DFT results

Au₂Cu₄Pd₃ in C2/m was studied in r2SCAN, where its Pd 4d PDOS per atom integrated over occupied states equals 9.5, its band center ε_4d − EF of occupied Pd states equals -2.62 eV, its Cu 3d PDOS per atom integrated over occupied states equals 9.8, its band center ε_3d − EF of occupied Cu states equals -2.31 eV, its Au 5d PDOS per atom integrated over occupied states equals 9.7 and its band center ε_5d − EF of occupied Au states equals -4.68 eV.
Sn₂Al₂GaRhSc₃ in Amm2 was studied in r2SCAN, where its volume per atom equals 19.4 Å^3/atom.
Cr₂SmLaO₈ in I4̄m2 was studied in r2SCAN+U, where its closest Cr–O contact distance equals 1.70 Å, its closest Sm–O contact distance equals 2.41 Å and its closest La–O contact distance equals 2.44 Å.
CuIrTeO6 in P-31c was studied in r2SCAN, where its Cu magnetic moment equals 0.63 μB, its Ir magnetic moment equals 0.52 μB and its O magnetic moment equals 0.10 μB.
Ga₄Co₅Ti in P4/mmm was studied in r2SCAN, where its closest Co–Ga contact distance equals 2.49 Å and its closest Ti–Co contact distance equals 2.51 Å.
Within r2SCAN+rVV10, Sr2LaSe3 in C2/m is found to have a theoretical band gap Eg of 0.00 eV.
Ir₃Ca₂Ge₅ in Ibam was studied in r2SCAN, where its Drude plasma energy ħΩ_p equals 2.72 eV, its root mean square (RMS) electron velocity on the Fermi surface equals 3.95 ×10⁵ m/s, its resistivity–mean free path product (ρλ) equals 27.9 ×10⁻¹⁶ Ω m², its minimum plasma frequency equals 2.59 eV, its largest principal plasma frequency equals 2.94 eV and its ρλ product along the best axis equals 24.3 ×10⁻¹⁶ Ω m².
Within r2SCAN, AgPd₂Y₆ in Immm is found to have an unscreened Drude plasma energy of 1.38 eV, a minimum unscreened plasma energy over polarizations of 1.13 eV, a ħω of the lowest plasmon of 11.26 eV, a Q_LSP (−ε′/ε″) at 633 nm of 0.21, a solar absorptance of an opaque sample of 42 % and a daylight transmission at 10 nm thickness of 28 %.
The 237Np Mössbauer spectrum of Li4U3NpS8 in R-3m was studied in r2SCAN, where its Np IS vs. NpAl₂ equals 19 mm/s.
Within r2SCAN+U, NiRhCm₂O₆ in P2₁/c is found to have a Bader partial charge averaged over Ni sites of 1.33 e, a Bader partial charge averaged over Rh sites of 1.49 e, a mean net atomic charge of curium from Bader analysis of 2.16 e and a Bader partial charge averaged over O sites of -1.19 e.
ordered KAsSe₁.₅S₀.₅ in P1 was studied in r2SCAN+rVV10 shifted to the HSE06 gap, where its real part of the refractive index at 589 nm with the electric field 31° off the b axis equals 2.23, its refractive index n at 34° from [100] (λ = 589 nm) equals 2.70 and its n (λ = 589 nm, E at 13° to c) equals 3.67.
Within r2SCAN, GaNi₂Fe₂ in R3̄m is found to have an unscreened Drude plasma energy of 6.15 eV, a minimum unscreened plasma energy over polarizations of 5.77 eV, a ħω of the lowest plasmon of 15.79 eV, a Q_LSP (−ε′/ε″) at 633 nm of 0.19, a solar absorptance of an opaque sample of 36 % and a daylight transmission at 10 nm thickness of 26 %.
Ga₂Sc₃ in I4/mcm was studied in r2SCAN, where its formation enthalpy equals -0.64 eV per atom.
C8H6Br2O4 in P21/c was studied in r2SCAN+rVV10, where its volume per atom equals 11.2 Å^3/atom. In the lab, C8H6Br2O4 (P21/c) shows a volume of 11.89 Å³/atom (173 K, diffraction).
ZnAu₂Pd in P4/mmm was studied in r2SCAN, where its formation enthalpy equals -0.31 eV per atom.
ordered CaMg₀.₅Zn₁.₅Ga₂ in P4̄m2 was studied in r2SCAN, where its Zn 3d PDOS per atom integrated over occupied states equals 9.9, its band center ε_3d − EF of occupied Zn states equals -7.48 eV, its Ga 4s PDOS per atom integrated over occupied states equals 1.5, its band center ε_4s − EF of occupied Ga states equals -6.23 eV, its Ga 4p PDOS per atom integrated over occupied states equals 3.1 and its band center ε_4p − EF of occupied Ga states equals -2.40 eV.